ferroelectric Ta₂Bi₂SrO₉ | r2SCAN meta-GGA | RMS atomic displacement (Sr, a axis, 298 K): 0.082 Å | u_rms(Sr) along b at 298 K: 0.075 Å | r.m.s. amplitude of thermal vibration of Sr along the c-axis at T = 298 K: 0.080 Å | RMS atomic displacement (Bi, a axis, 298 K): 0.091 Å | u_rms(Bi) along b at 298 K: 0.090 Å | r.m.s. amplitude of thermal vibration of Bi along the c-axis at T = 298 K: 0.094 Å
NbBa₃P₃O (Pnma, orthorhombic), at 300 K | r²SCAN+rVV10 | frequency ω at which the normalized cumulative κ_L reaches 50%: 32 cm-1 | frequency ω at which the normalized cumulative κ_L reaches 90%: 76 cm-1
AlMnGd₃S₇ (P6₃, hexagonal), at 300 K | r2SCAN meta-GGA | lattice thermal conductivity along the a axis within a single 100 nm grain: 1.0 W/m·K | lattice contribution to the thermal conductivity along b within one grain of size 100 nm: 1.0 W/m·K | lattice thermal conductivity along the c axis within a single 100 nm grain: 1.6 W/m·K
GaCsHP₃O₁₀ (C2, monoclinic) | r2SCAN meta-GGA | atomic volume: 14.3 A^3/atom; vs experimental value: volume 14.22 Å³/atom (295 K, diffraction)
3C-SiC, p-type carriers | PBEsol on HSE06 bands+SOC (remark: The mobility isn't shown to be converged with the carriers' mesh of wavevectors) | charge-carrier drift mobility μ at a temperature of 300 K: 170 cm² V⁻¹ s⁻¹ | weighted mobility (T = 300 K): 810 cm² V⁻¹ s⁻¹ | diffusion constant at 300 K: 4.4 cm²/s | transport relaxation time τ at 300 K: 72 fs | conductivity mass (300 K): 0.74 m0 | all-valley density-of-states mass m_DOS at 300 K: 2.8 m0
Sn₂SrBa₃O₆ (P3̄m1, trigonal) | r2SCAN meta-GGA | percent change in lattice parameter a per 1% change in volume: 0.35 | percentage change in lattice constant c for a volume change of 1%: 0.30
Ga₂Se₅ (C2/m, monoclinic), p-type carriers | HSE06+SOC | peak thermoelectric power factor per relaxation time at 300 K: 14 ×10¹⁰ W/(m K² s) | peak thermoelectric power factor per relaxation time at 600 K: 36 ×10¹⁰ W/(m K² s) | peak thermoelectric power factor per relaxation time at 900 K: 51 ×10¹⁰ W/(m K² s)
CdMgTe₂ (Pm, monoclinic) | r²SCAN+rVV10 and r²SCAN | most intense Raman peak: 115 cm-1 | percent area of the most intense Raman band: 34 | Raman efficiency dS/dΩ of the most intense line: 880 ×10⁻⁹ per cm per sr | Raman scattering efficiency integrated over the whole spectrum: 2600 ×10⁻⁹ per cm per sr | orientationally averaged clamped-ion permittivity: 5.92
CuLaSrSe₃ (Cmcm, orthorhombic) | r²SCAN and r²SCAN+rVV10 | ε_s: 14.1
RuAg₂F₆ (C2/m, monoclinic) | r²SCAN and HSE06 (remark: has imaginary modes) | ε_s: 6.4
Ba3V2Se3S4 (P63) | r²SCAN+rVV10 and PBEsol+U (remark: signs depend on the cell's orientation) | piezoelectric coefficient e14: -0.01 C/m² | piezoelectric coefficient e15: -0.12 C/m² | piezoelectric coefficient e31: -0.32 C/m² | piezoelectric coefficient e33: 0.33 C/m²
TaCuRb₂Se₄ (Fddd, orthorhombic) | r²SCAN+rVV10 | one-dimensional r.m.s. amplitude of vibration of rubidium atoms at 298 K: 0.161 Å | one-dimensional r.m.s. amplitude of vibration of copper atoms at 298 K: 0.147 Å | one-dimensional r.m.s. amplitude of vibration of tantalum atoms at 298 K: 0.112 Å | one-dimensional r.m.s. amplitude of vibration of selenium atoms at 298 K: 0.143 Å
H₃OBF₄ (P1̄, triclinic) | r²SCAN+rVV10 (remark: without LO-TO splitting) | ω_max(Γ): 3277 cm-1
TaCu₃Se₃S (R3m, rhombohedral) | r2SCAN meta-GGA | max. EO coefficient r_ij: 0.86 pm/V | max. electro-optic FOM (n³r): 14.0 pm/V | highest n³r normalized by the relative permittivity in the field direction: 2.10 pm/V
InCuGeS₄ (I4̄, tetragonal), at 300 K | r2SCAN meta-GGA | wavenumber below which modes carry 50% of the heat in a polycrystal with 100 nm grains: 50 cm-1 | wavenumber below which modes carry 90% of the heat in a polycrystal with 100 nm grains: 71 cm-1
SrN (C2/m, monoclinic) | r2SCAN meta-GGA (remark: may be too low, without LO-TO splitting) | ω_max: 1486 cm-1